{"compound": "CaGa2TiO6", "space_group": "R3", "method": "PBEsol", "formation energy from the elements [eV per atom]": -2.5}
{"compound": "tetragonal TiNbGa2As2", "space_group": "P4mm, no. 99", "method": "SevenNet-0 (machine-learned potential)", "average volume per atom [A^3/atom]": 17}
{"compound": "tetragonal Sc2FePd", "space_group": "P4/mmm, no. 123", "method": "HSEsol", "calculated electronic band gap [eV]": 0.0}
{"compound": "cubic Sc3GaN", "space_group": "Pm-3m, no. 221", "method": "vdW-DF2", "average volume per atom [A^3/atom]": 18}
{"compound": "rhombohedral RbYSe2", "space_group": "R-3m, no. 166", "method": "SevenNet-l3i5 (machine-learned potential)", "average volume per atom [A^3/atom]": 31}
{"compound": "monoclinic Mg2Cd2STe3", "space_group": "Cm, no. 8", "system": "-2.4% biaxial strain parallel to (001)", "method": "BEEF-vdW", "strain-induced change in total energy [meV per atom]": 6.258, "average in-plane stress (tensile positive) [GPa]": -1.212}
{"compound": "tetragonal Fr2PbCl4", "space_group": "I4/mmm, no. 139", "method": "r2SCAN+SOC", "effective mass of electrons [m0]": 0.32}
{"compound": "Ga3InS6", "space_group": "R3", "method": "WC", "orientationally averaged effective hole mass (harmonic average) [m0]": 0.583}
{"compound": "orthorhombic Sr3SiO", "space_group": "Imma, no. 74", "method": "HSE06", "calculated electronic band gap [eV]": 0.6, "measured": "Sr3SiO (Pnma): optical gap = 0.84 eV (from a Tauc plot for a direct gap, at room temperature, by diffuse reflectance, on a pressed powder)"}
{"compound": "tetragonal NbTi2InB", "space_group": "P4/mmm, no. 123", "system": "in the unit cell of HfTi2InB", "method": "PBEsol", "electrical resistivity at 300 K [μΩ cm]": 82}
{"compound": "monoclinic Cs5RbCl2Br4", "space_group": "C2/m, no. 12", "method": "vdW-DF2", "formation energy from the elements [eV per atom]": -2.1}
{"compound": "half-Heusler ZrPtPb", "method": "PET-OMat-S (machine-learned potential)", "bulk modulus K [GPa]": 119}
{"compound": "tetragonal Hf2MoPt", "space_group": "P4/mmm, no. 123", "method": "PBEsol", "formation energy from the elements [eV per atom]": -0.6}
{"compound": "orthorhombic InGaS2", "space_group": "Pmn2_1, no. 31", "system": "uniaxially strained by -2.4% along [010]", "method": "r2SCAN", "longest S–X distance (X = first-shell neighbor) [angstrom]": 2.524, "average transverse strain [%]": 2.240}
{"compound": "tetragonal Ag2HgSiSe4", "space_group": "I-42m, no. 121", "system": "+4.5% [110]/[001] shear strain", "method": "HSE06", "calculated electronic band gap [eV]": 0.9}
{"compound": "half-Heusler TiIrSb", "method": "PET-OMAD-S (machine-learned potential)", "isotropic aggregate VP [km s⁻¹]": 4.762, "polycrystalline shear wave velocity [km s⁻¹]": 2.072, "Debye temperature derived from elastic moduli [K]": 260.7}